Simulation summary

WC run on cubic SRO in Pm-3m finished: net magnetic moment = 0.25 μB/atom; vs observed: SrRuO3 (orthorhombic perovskite, Pnma): saturation moment per atom = 0.32 μB (single crystal, magnetization)
revTPSS run on NiIrGeSi in Pmn21 finished: calculated band gap = 0.00 eV
MACE-MPA-0 (machine-learned potential) run on TiSi3O8 in Fmm2 finished: volume = 19.6 Å³/atom
DFT (PBEsol) run on ruthenium vanadium oxide RuVO4 in P21/c, +1% biaxial strain in the (001) plane finished: volume = 9.2 Å³/atom
DFT (PBEsol) run on ordered Hf0.75Zr0.25O2 in P-4m2, on the lattice of Hf3TiO8 finished: mean electron effective mass = 0.93 m_e
rSCAN run on ordered MoS0.5Se1.5, 2D slab, +0.75% biaxial strain in its plane (remark: doubtful) finished: electron affinity = 4.47 eV
SevenNet-0 (machine-learned potential) run on Ti2CoCu in P4/mmm finished: formation energy = -0.29 eV/atom
DFT (PBEsol) run on TiMoRu2 intermetallic in P4/mmm finished: lowest optical phonon at the zone centre (negative if imaginary) = 132.5 cm⁻¹
rev-vdW-DF2 run on CdSnSSe in Pm finished: density of states within about 0.2 eV of the Fermi level = 0.087 states/eV per atom
DFT (PBE) run on gold indium telluride AuInTe2, 2D slab finished: mean distance to the nearest neighbour = 2.775 Å, height between the outermost atoms = 4.048 Å, lattice constant a = 4.625 Å, mean distance from the Te site to its first shell of neighbours = 2.801 Å
DFT (PBEsol) run on ordered Ge1.5Si1.5N4 in R3, -3% biaxial strain in the (0001) plane finished: volume = 10.0 Å³/atom
DFT (PBEsol) run on K2WBr3I3 in R3m finished: formation energy = -0.96 eV/atom
DFT (PBE) run on GeBi2Te4, sheet, -0.8% uniaxial strain in its plane, at right angles to a shortest lattice vector finished: mean distance to the nearest neighbour = 3.039 Å, height between the outermost atoms = 11.09 Å, shortest distance from Ge to its first shell of neighbours = 3.013 Å, longest distance from Ge to its first shell of neighbours = 3.020 Å, transverse strain in the plane = 0.181 %
DFT (PBEsol) run on Pb3SiS8 in R-3m, +1.6% biaxial strain in the (0001) plane, other dimensions held finished: density of states within about 0.4 eV of the Fermi level = 0.314 states/eV per atom
hybrid DFT (HSE06) run on WTiSr2BaO8 in R3m finished: calculated smallest direct gap = 4.936 eV
PET-OMat-S (machine-learned potential) run on tantalum tungsten carbide TaWC2 in P4/mmm finished: volume = 10.9 Å³/atom
DFT (PBE) run on calcium fluoride in P42/mnm, +1.2% biaxial strain in the (001) plane finished: static dielectric constant = 6.6; vs observed: unstrained CaF2 (fluorite, Fm-3m): static permittivity = 6.81 (at 1 MHz)
r²SCAN+rVV10 run on ScB5P6 in Amm2 (remark: doubtful: it relaxed to a cell whose proportions differ from the given one's by over 8%) finished: calculated band gap = 0.00 eV
MACE-MPA-0 (machine-learned potential) run on ordered Hf0.5Zr0.5O2 in Pmmn finished: volume = 11.5 Å³/atom
revPBE run on NbWO4 in Pmn21, +3.6% biaxial strain in the (001) plane finished: density of states within about 0.4 eV of the Fermi level = 0.484 states/eV per atom
DFT (PBEsol) run on TiVO4 in P-421m, +3% biaxial strain in the (100) plane finished: lattice constant c = 5.959 Å, density = 4.376 g/cm³, mean distance to the nearest neighbour = 1.901 Å, shortest distance from V to its first shell of neighbours = 1.878 Å, longest distance from V to its first shell of neighbours = 1.988 Å, strain normal to the (100) plane = -3.665 %
PET-OMat-S (machine-learned potential) run on Zr2GeSiS2 in P-4m2, -1.6% biaxial strain in the (001) plane finished: lowest optical phonon at the zone centre (negative if imaginary) = 128.9 cm⁻¹
MACE-MPA-0 (machine-learned potential) run on manganese cobalt fluoride MnCoF4 in Cmmm, +0.8% uniaxial strain along [100] finished: volume = 13.4 Å³/atom
MACE-MPA-0 (machine-learned potential) run on tungsten nitride W5N6 in P63/mcm finished: volume = 10.3 Å³/atom